Simulation summary

At the PBE+D3(BJ) level, CdBiO2Cl (P21/m) (-0.5% uniaxial strain along [001]) shows a distance from Cl to its farthest first-shell neighbor of 2.535 Å and an average transverse strain of 0.197 %.

When unstrained RuSr2O4 (I4/mmm) is measured, the volume is 13.60 Å³/atom (diffraction). At the PBE level, layered perovskite RuSr2O4 (I4/mmm, #139) (+2% uniaxial strain along [100]) shows a mean atomic volume of 14.0 Å3/atom.

According to GFN1-xTB (tight binding), GaInP2 (Fdd2, #43) has a mean atomic volume of 24.1 Å3/atom.

At the r2SCAN level, ZnMgO2 (Pmm2, #25) (P-4m2 order) shows a mean atomic volume of 11.8 Å3/atom.

At the r²SCAN+rVV10 level, Fe2Ba3O5Se (P4/mmm, #123) (on the lattice of Ba3Fe2O5Te) shows a calculated bandgap of 0.00 eV.

According to PBE, W6C5 (C2/m, #12) has an electronic DOS in a window of about ±0.4 eV centered on the Fermi energy of 0.338 states/eV per atom.

At the PET-OMAD-S+D3(BJ) (machine-learned potential) level, In5GaP2As4 (Cm) shows a shear modulus (VRH average) of 27.57 GPa, a Hill-averaged Young's modulus of 72.21 GPa, a Poisson's ratio (Hill) of 0.310, a H_V (empirical estimate) of 4.163 GPa, a polycrystalline longitudinal sound velocity of 4.282 km s⁻¹ and a polycrystalline shear wave velocity of 2.249 km s⁻¹.

According to PBE, Zn6STe5 (Cm, #8) (+1% biaxial strain in the (010) plane) has a ΔE vs. the undeformed cell of 1.212 meV per atom and a half-trace of the in-plane stress tensor (compression negative) of 0.885 GPa.

At the mBJ level, ZnMgGe2O6 (R3, #146) (+1.2% uniaxial strain along [11-20]) shows an electron effective mass m* of 0.38 mₑ.

At the rev-vdW-DF2 level, Ge2Al2Te5 (P-3m1) (at 1 GPa) shows a cell length a of 4.076 Å, a lattice constant c of 16.57 Å, a ρ of 5.831 g/cm3, an average nearest-neighbor distance ⟨d_NN⟩ of 2.845 Å, a minimum distance from Al to its nearest neighbors of 2.723 Å and a distance from Al to its farthest first-shell neighbor of 2.980 Å.

At the PET-MAD-S 1.6 (machine-learned potential) level, PbSi5N8 (Pm, #6) shows a shear modulus (VRH average) of 86.82 GPa, a Hill-averaged Young's modulus of 222.6 GPa, a Poisson's ratio (Hill) of 0.282, a polycrystalline longitudinal sound velocity of 7.737 km s⁻¹, a polycrystalline shear wave velocity of 4.263 km s⁻¹ and an elastic Debye temperature θ_D of 628.2 K.

According to r²SCAN+rVV10, W3Mo (P2/m, #10) has a formation energy per atom of 0.00 eV/atom.

At the PBEsol level, Ag3Au (Pmmn, #59) (+1.2% uniaxial strain along [010]) shows a mean atomic volume of 16.8 Å3/atom.

When SrSi2 (P4332) is measured, the Debye temperature is 380 K (polycrystal, from elastic constants, quoted from Hashimoto et al.). According to MACE-MPA-0 (machine-learned potential), SrSi2 (P-3m1, #164) has an elastic stiffness coefficient c44 of 48.39 GPa, a Poisson's ratio (Hill) of 0.268, a polycrystalline longitudinal sound velocity of 5.759 km s⁻¹, a polycrystalline shear wave velocity of 3.243 km s⁻¹ and an elastic Debye temperature θ_D of 376.0 K.

According to PBE, CdMn (Pm-3m, #221) (remark: not the ground state) has a ρ of 7.841 g/cm3, an average nearest-neighbor distance ⟨d_NN⟩ of 2.845 Å, a cell length a of 3.285 Å and an average of the 8 shortest interatomic distances from the Mn site of 2.845 Å.

At the PBEsol level, In2ZnO4 (Pnma, #62) (+2.4% uniaxial strain along [100], other dimensions held) shows an average nearest-neighbor distance ⟨d_NN⟩ of 2.016 Å, a minimum distance from O to its nearest neighbors of 1.857 Å and a distance from O to its farthest first-shell neighbor of 2.260 Å.